According to DFT (PBEsol), Hf2WMo3N6 (space group P3m1) ([0001] axis strained by +1.6%, remaining dimensions unchanged) has a computed band gap of 0.0 eV. At the HSEsol level, HfZrS4 (space group P-3m1) (-0.8% (0001) biaxial strain) shows a computed band gap of 1.4 eV. According to HSE06+D3(BJ), GeSiO4 (space group P21/c) has a computed band gap of 5.1 eV. At the DFT (PBEsol) level, HfScN2 (space group P4/nmm) shows a computed band gap of 0.0 eV. According to DFT (PBE), WTaSi4 (space group Cmme) has a computed band gap of 0.0 eV. At the GW (G0W0 from PBE) level, rock-salt BaTe shows a computed band gap of 2.5 eV. According to vdW-DF2, NaVO2 (space group C2/m) (remark: doubtful: so small a gap may close between the k-points) has a computed band gap of 0.1 eV. According to r2SCAN meta-GGA, Cd5S4Te (space group R3m) (+1.5% [0001] uniaxial strain) (remark: doubtful: so small a gap may close between the k-points) has a computed band gap of 0.1 eV. Experimentally, CdS0.8Te0.2 (alloy) has an optical gap of 2.0 eV (film, direct allowed transition, Tauc plot). According to HSE06@PBE, a two-dimensional crystal of KBiCl4 (fixed AgBiCl4 cell) has a computed band gap of 3.8 eV. At the WC level, CuPt-ordered InGaP2 (space group R3m) (+3% biaxial strain in the (0001) plane, other dimensions held) shows a computed band gap of 0.4 eV. In experiments on unstrained Ga0.5In0.5P (CuPt-ordered, R3m), the band gap is 1.85 eV (298 K, ordered alloy, smallest gap observed). At the WC level, Cd4SSeTe2 (space group P3m1) (20% unlike-species pairs, P3m1 ordering) shows a computed band gap of 0.0 eV. At the HSE06 hybrid DFT level, rock-salt HgO (space group Fm-3m) shows a computed band gap of 0.0 eV. Measurements on HgO (Pnma) find a band gap of 2.2 eV (at an unstated temperature).